Crystal, Symmetry, Case, Functional, Result, lab value
HfMoN, Pm, -, r²SCAN, density ρ 11.81 g cm⁻³; ⟨dNN⟩ 2.130 Å; lattice parameter a 5.373 Å; unit-cell edge length b 3.075 Å; lattice constant c 9.824 Å; β (conventional cell) 91.08 degrees, -
CdI2-type platinum diselenide, -, -, PBE+D3(BJ), density ρ 9.918 g cm⁻³; ⟨dNN⟩ 2.527 Å; lattice parameter a 3.773 Å; lattice constant c 4.794 Å; ⟨d⟩ from the Se site to its 3 NNs 2.527 Å, "density 9.53 g/cm³, a = 3.728, c = 5.081 Å (1T)"
CuScSn2O6, Amm2, -, r²SCAN, density ρ 5.615 g cm⁻³; ⟨dNN⟩ 2.007 Å; lattice parameter a 8.033 Å; unit-cell edge length b 5.539 Å; lattice constant c 5.875 Å; ⟨d⟩ from the Sc site to its 5 NNs 2.182 Å, -
SiC (silicon carbide), R-3m, -, PBEsol, density ρ 3.047 g cm⁻³; ⟨dNN⟩ 1.751 Å; lattice parameter a 3.080 Å; lattice constant c 15.96 Å; ⟨d⟩ from the C site to its 4 NNs 1.826 Å, "SiC (α (hexagonal), P63mc): density 3.21 g/cm³"
β-tin silicon, -, -, PBEsol, density ρ 3.091 g cm⁻³; ⟨dNN⟩ 2.492 Å; lattice parameter a 4.810 Å; lattice constant c 2.608 Å; ⟨d⟩ from the Si site to its 6 NNs 2.531 Å, Si (α): density 2.33 g/cm³ (298 K)
ZrMnSn2, Pmm2, ferromagnetic (100) sheets with alternating magnetization, PBEsol, density ρ 7.838 g cm⁻³; ⟨dNN⟩ 2.863 Å, -
Pb3ZrSn2O9, Pmm2, -, r²SCAN, density ρ 8.636 g cm⁻³; ⟨dNN⟩ 2.132 Å; lattice parameter a 4.107 Å; unit-cell edge length b 12.28 Å; lattice constant c 4.172 Å; ⟨d⟩ from the Sn site to its 5 NNs 2.045 Å, -
HfZrSe3Te3, Pm, -, PBE+D3(BJ), density ρ 7.161 g cm⁻³; ⟨dNN⟩ 2.726 Å; lattice parameter a 5.740 Å; unit-cell edge length b 3.754 Å; lattice constant c 9.664 Å; β (conventional cell) 97.95 degrees, -